DFT results

LDA gives Al2NP (P-6m2) (remark: without LO-TO splitting) a highest zone-center phonon of 724 cm⁻¹. GFN1-xTB (tight binding) predicts that ordered Si0.5Ge0.125Sn0.375 (Cmm2) (remark: without LO-TO splitting) has a highest zone-center phonon of 461 cm⁻¹. PET-OMat-S (machine-learned potential) predicts that AuHf2 (I4/mmm) (biaxially strained by +3% in the (001) plane) (remark: without LO-TO splitting) has a highest zone-center phonon of 159 cm⁻¹. r2SCAN predicts that Ba2ZnMoO6 (Fm-3m) (remark: without LO-TO splitting) has a highest zone-center phonon of 780 cm⁻¹. When it is measured, the highest zone-centre phonon is 785 cm⁻¹ (powder, Raman). PET-OMAD-S (machine-learned potential) predicts that ordered In0.5Ga0.5As (P3m1) (remark: without LO-TO splitting) has a highest zone-center phonon of 245 cm⁻¹. PET-OMAD-S+D3(BJ) (machine-learned potential) gives ordered Sc0.6Ga0.4N (C2/m) (remark: without LO-TO splitting) a highest zone-center phonon of 682 cm⁻¹. Stillinger-Weber (force field) gives ordered HgS0.875Se0.125 (P3m1) (remark: without LO-TO splitting) a highest zone-center phonon of 347 cm⁻¹. PET-OMat-S (machine-learned potential) gives NiPdCoFe (Pmmm) (remark: without LO-TO splitting) a highest zone-center phonon of 255 cm⁻¹. CHGNet 0.3.0 (machine-learned potential) gives tetragonal strontium carbide (I4/mmm) (remark: without LO-TO splitting) a highest zone-center phonon of 1773 cm⁻¹. Measurements on SrC2 (I4/mmm) find a highest zone-centre phonon of 1850 cm⁻¹ (powder). SevenNet-0 (machine-learned potential) gives BiTl2Rb (Fm-3m) (remark: without LO-TO splitting) a highest zone-center phonon of 75 cm⁻¹. MACE-MPA-0+D3(BJ) (machine-learned potential) predicts that Ga3Al2PAs4 (R3m) (remark: without LO-TO splitting) has a highest zone-center phonon of 359 cm⁻¹. LDA gives SnHfO4 (Cmmm) (on the lattice of SnGeO4) (remark: without LO-TO splitting) a highest zone-center phonon of 954 cm⁻¹. MACE-MPA-0 (machine-learned potential) predicts that Pd3Cu2Au4Sb3 (P3m1) (remark: without LO-TO splitting) has a highest zone-center phonon of 241 cm⁻¹. r2SCAN gives ReO3-type tungsten(VI) oxide (uniaxial strain ε = -1.2% along [111]) (remark: without LO-TO splitting) a highest zone-center phonon of 600 cm⁻¹. r2SCAN+D4 gives 2H beta-gallium selenide (remark: without LO-TO splitting) a highest zone-center phonon of 310 cm⁻¹. Experimentally, it has a highest zone-centre phonon of 306.4 cm⁻¹ (hexagonal layered (beta), single crystal, Raman scattering). MACE-MPA-0 (machine-learned potential) predicts that Nb2BiKO6 (Pmm2) (remark: without LO-TO splitting) has a highest zone-center phonon of 477 cm⁻¹. PBEsol predicts that α-Ga2O3 (R-3c) (+1.2% biaxial strain in the (0001) plane) (remark: without LO-TO splitting) has a highest zone-center phonon of 655 cm⁻¹. Experimentally, Ga2O3 (corundum, R-3c) has a highest zone-centre phonon of 686.7 cm⁻¹ (film, Raman scattering). PET-OMAD-S (machine-learned potential) predicts that ordered Sc0.8Ga0.2N (R-3m) (remark: without LO-TO splitting) has a highest zone-center phonon of 661 cm⁻¹. PET-MAD-S 1.6 (machine-learned potential) gives marcasite-type RuTe2 (Pnnm) (+1.2% uniaxial strain along [100]) (remark: without LO-TO splitting) a highest zone-center phonon of 221 cm⁻¹. Experiment gives unstrained RuTe2 (Pa-3) a highest zone-centre phonon of 247 cm⁻¹ (single crystal, 80 K, far-infrared reflectance peak). PBEsol gives Zr4CP4 (I4/mmm) (remark: without LO-TO splitting) a highest zone-center phonon of 407 cm⁻¹. PBEsol gives perovskite potassium magnesium fluoride (Pm-3m) (biaxially strained by +1% in the (001) plane) (remark: without LO-TO splitting) a highest zone-center phonon of 484 cm⁻¹. Experimentally, unstrained KMgF3 (Pm-3m) has a highest zone-centre phonon of 456.7 cm⁻¹ (single crystal, infrared reflectivity at room temperature). MACE-MPA-0 (machine-learned potential) predicts that Sb3Al3N2As4 (P3m1) (remark: without LO-TO splitting) has a highest zone-center phonon of 575 cm⁻¹. GFN1-xTB (tight binding) gives 3R-tungsten diselenide (remark: without LO-TO splitting) a highest zone-center phonon of 309 cm⁻¹. When WSe2 (P63/mmc) is measured, the highest zone-centre phonon is 310 cm⁻¹ (resonant Raman scattering). SevenNet-l3i5 (machine-learned potential) gives ordered AlP0.6As0.4 (R3m) (remark: without LO-TO splitting) a highest zone-center phonon of 425 cm⁻¹.